{"compound": "In2Ga3N5", "space_group": "C2", "method": "HSE06", "calculated minimum direct band gap [eV]": 1.587, "measured": "In2Ga3N5 (alloy, P63mc): band gap = 2.05 eV (film, optical transmission)"}